stishovite (SiO2) in P42/mnm, #136, temperature: 300 / HSE06 / lattice thermal conductivity in its best direction at 300 K by the Boltzmann equation in HSE06: 125.75 W/(m K) / mean lattice thermal conductivity with one isotope of each element at 300 K by the Boltzmann equation in HSE06: 89.02 W/(m K) / share of the heat-carrying phonons' scattering that is by four-phonon collisions at 300 K by the Boltzmann equation in HSE06: 2.1 % / free path beyond which half of the heat is carried at 300 K by the Boltzmann equation in HSE06: 50.7 nm / lattice thermal conductivity along a at 300 K by the Boltzmann equation in HSE06: 67.78 W/(m K) / lattice thermal conductivity along b at 300 K by the Boltzmann equation in HSE06: 67.78 W/(m K); vs measured: thermal conductivity 80 W/(m K) (single crystal, 295 K, time-domain thermoreflectance)
Li3PbSb3Te7 in R3, #146 / HSE06 / theoretical least direct gap: 1.12 eV